At the DFT-r2SCAN level, Ca₄Co₂Al₄Si₉ in P3̄m1 shows a net spin moment of 0.0 μB/atom. According to DFT-r2SCAN, Ca5Pd2Si in I4/mcm has a net spin moment of 0.1 μB/atom. According to DFT-HSE06, zincblende beryllium polonide has a net spin moment of 0.0 μB/atom. According to r²SCAN+rVV10, K₃Au₃Sb₂ in R3̄m has a net spin moment of 0.0 μB/atom. At the DFT-r2SCAN level, Pt₂InSb in Pmmn shows a net spin moment of 0.0 μB/atom. At the DFT-r2SCAN level, ZrAs2O7 in P21/c shows a net spin moment of 0.0 μB/atom. According to r²SCAN+rVV10, KAcTe2 in R-3m has a net spin moment of 0.0 μB/atom. According to DFT-PBE, ThAu₂ in P6/mmm has a net spin moment of 0.0 μB/atom. At the DFT-r2SCAN level, SrLuPt₂ in Pm3̄m shows a net spin moment of 0.0 μB/atom. At the DFT-r2SCAN level, Mn₃Ni₄Sb₃ in Imm2 shows a net spin moment of 1.2 μB/atom. Experimentally, MnSb2O6 (P-31m) has a saturation moment per atom of 0.5444 μB (powder, in a saturating field, 2.4 K, pulsed-field magnetisation up to 25 T). According to r²SCAN+U, manganese(II) antimonate in P3̄1m has a net spin moment of 0.0 μB/atom. At the HSE06+D3 level, Al₂TeSe₂ in Imm2 shows a net spin moment of 0.0 μB/atom.